First-principles data

DFT (PBE) run on C2Cr2Mn in Pnma, #62 finished: volume = 8.6 Å³/atom
r2SCAN meta-GGA run on AuCl3Mg in Pnma, #62 finished: volume = 23.6 Å³/atom
r2SCAN meta-GGA run on BCo4U in P6/mmm, #191 finished: volume = 11.9 Å³/atom
r2SCAN+rVV10 run on UBr2Cl in P21/m finished: volume = 28.5 Å³/atom
r2SCAN+U run on rhombohedral CoZrF6 in R-3 finished: volume = 15.1 Å³/atom; vs expt.: volume 15.07 Å³/atom (diffraction)
r2SCAN meta-GGA run on CsLaHf2S6 in C2/m finished: volume = 33.3 Å³/atom
r2SCAN meta-GGA run on Hf9Os4Si in P63/mmc finished: volume = 19.0 Å³/atom
r2SCAN+U run on CrF3In in P4/mmm, #123 finished: volume = 15.2 Å³/atom
r2SCAN meta-GGA run on TiPdSn in Pnma, no spin finished: volume = 18.1 Å³/atom
r2SCAN meta-GGA run on AuCl2Cs in Pa-3, #205 finished: volume = 38.7 Å³/atom
r2SCAN meta-GGA run on MgNi4Si in Cmmm, #65 finished: volume = 12.4 Å³/atom
DFT (PBE) run on Ag3CsSe2 in C2/m, #12 finished: volume = 27.2 Å³/atom; vs expt.: volume 26.02 Å³/atom (diffraction)